Calculated properties

At the HSE06 hybrid DFT level, In2Ba3Sb4 (space group No. 12) shows a computed energy band gap of 0.00 eV. According to r²SCAN+U, CoAgPO4 (space group No. 2) has an O 2p PDOS per atom integrated over occupied states of 5.1 and a DOS-weighted average of E − E_VBM over occupied O 2p states of -4.20 eV. According to r2SCAN meta-GGA, NiMgLa4 (space group No. 216) has a bare plasma frequency ωpl of 1.41 eV, an rms electron group velocity at EF of 1.58 ×10⁵ m/s and a ρ0 × λ of 42.9 ×10⁻¹⁶ Ω m². According to r2SCAN meta-GGA, ordered Mg7Sn0.5Si0.5 (space group No. 187) has an unscreened plasma energy of the conduction electrons of 5.25 eV, a minimum Drude plasma frequency over polarization directions of 5.07 eV, a lowest bulk plasmon energy of 11.82 eV, a plasmonic figure of merit −ε′/ε″ at 633 nm of 1.7, a solar absorptance at zero transmittance of 17 % and a T_lum (film thickness 10 nm) of 17 %. According to r²SCAN+rVV10, La8P3OS4 (space group No. 166) has a volume of 25.1 Å³ per atom. According to HSE06 hybrid DFT, β-InSe has a computed energy band gap of 1.20 eV. Measurements on InSe (P63/mmc) find a band gap of 1.34 eV (12 K, photoluminescence). According to r2SCAN meta-GGA, K2AcNpO6 (space group P21/c) has a computed Eg^dir of 1.30 eV and a bandgap calculated with spin–orbit coupling (SOC) of 0.82 eV. According to r2SCAN meta-GGA, AlZn2Mg3Y3 (space group No. 189) has a volume of 23.1 Å³ per atom. According to r2SCAN meta-GGA, Sn3NiLa (space group No. 65) has a La 5d PDOS per atom integrated over occupied states of 2.3, a DOS-weighted average of E − EF over occupied La 5d states of -2.26 eV, a La 4f PDOS per atom integrated over occupied states of 0.2, a DOS-weighted average of E − EF over occupied La 4f states of -1.63 eV, a Ni 3d PDOS per atom integrated over occupied states of 8.9 and a DOS-weighted average of E − EF over occupied Ni 3d states of -1.94 eV. According to r2SCAN meta-GGA, tetragonal PdO (space group P42/mmc) has a bulk resistivity times mean free path along the axis where the product is largest of 88.4 ×10⁻¹⁶ Ω m². At the r²SCAN+U level, delafossite FeAgO2 (space group No. 166) shows an electric field gradient Vzz at Ag of -17.9 ×10²¹ V/m², an electric field gradient asymmetry η at the silver nucleus of 0.00, an electric field gradient Vzz at Fe of 3.45 ×10²¹ V/m², an electric field gradient asymmetry η at the iron nucleus of 0.02, an electric field gradient Vzz at O of 4.13 ×10²¹ V/m² and an electric field gradient asymmetry η at the oxygen nucleus of 0.02. According to r2SCAN meta-GGA, Pd9Zr2Hf (space group No. 123) has a Hf–Pd nearest-neighbor distance of 2.81 Å, a closest Pd–Pd contact distance of 2.81 Å and a Zr–Pd nearest-neighbor distance of 2.82 Å. At the r²SCAN+rVV10 level, CsSbCl4F2 (space group No. 84) shows a density ρ of 2.78 g/cm³. According to r²SCAN+rVV10, HgInSI (space group P3m1) has an energy above the ground-state hull of 52 meV atom⁻¹, an atomisation energy per atom of 2.45 eV per atom, a density ρ of 6.42 g/cm³ and a spin-orbit-corrected formation energy per atom of -0.476 eV per atom. According to r2SCAN meta-GGA, CaNi5Al7 (space group Imm2) has a PDOS(EF) of calcium 3d orbitals per eV per atom of Ca of 0.45, a PDOS(EF) of nickel 3d orbitals per eV per atom of Ni of 0.54 and a PDOS(EF) of aluminum 3p orbitals per eV per atom of Al of 0.35. At the r2SCAN meta-GGA level, SnCaGe (space group No. 63) shows a R at λ = 450 nm of 48 %, a R at λ = 550 nm of 60 %, a R at λ = 633 nm of 63 % and a R at λ = 650 nm of 64 %. According to r2SCAN meta-GGA, MoSc2Sr3O9 (space group No. 12) has a density ρ of 5.04 g/cm³. At the r²SCAN+rVV10 level, C12H8Cl2MnN4 (space group No. 14) shows an energy above the ground-state hull of 274 meV atom⁻¹, an atomisation energy per atom of 5.15 eV per atom and a density ρ of 1.79 g/cm³. According to HSE06 hybrid DFT, InCo4O8 (space group No. 8) has a computed Eg^dir of 2.04 eV. At the r²SCAN with spin–orbit coupling level, Ga3RhCo2Hf3 (space group No. 189) shows an orbital moment of Co for c-axis magnetisation of 0.050 μ_B and an orbital moment μL of Co for spins parallel to the a axis of 0.057 μ_B. According to r²SCAN+U, CrBaF5 (space group No. 19) has a single-crystal elastic constant C11 of 55.2 GPa, a single-crystal elastic constant C12 of 37.2 GPa, a single-crystal elastic constant C13 of 29.5 GPa, a single-crystal elastic constant C22 of 79.1 GPa, a single-crystal elastic constant C23 of 37.7 GPa and a single-crystal elastic constant C33 of 125 GPa. According to r2SCAN meta-GGA, Au2Mg2LaGe2 (space group No. 166) has a bare plasma frequency ωpl of 4.02 eV, an rms electron group velocity at EF of 7.68 ×10⁵ m/s, a ρ0 × λ of 24.8 ×10⁻¹⁶ Ω m², a minimum plasma frequency of 3.82 eV, a plasma frequency along the direction where it is highest of 4.39 eV and an electrical resistivity times electron mean free path (ρ·λ) for transport along the best axis of 21.1 ×10⁻¹⁶ Ω m². At the r²SCAN+rVV10 level, AgCsPS3 (space group No. 12) shows a P–S nearest-neighbor distance of 1.99 Å, an Ag–S nearest-neighbor distance of 2.36 Å and a Cs–S nearest-neighbor distance of 3.56 Å. According to r2SCAN meta-GGA, Zn2Rh3 (space group No. 123) has a PDOS(EF) of rhodium 4d orbitals per eV per atom of Rh of 0.91 and a PDOS(EF) of zinc 3d orbitals per eV per atom of Zn of 0.020.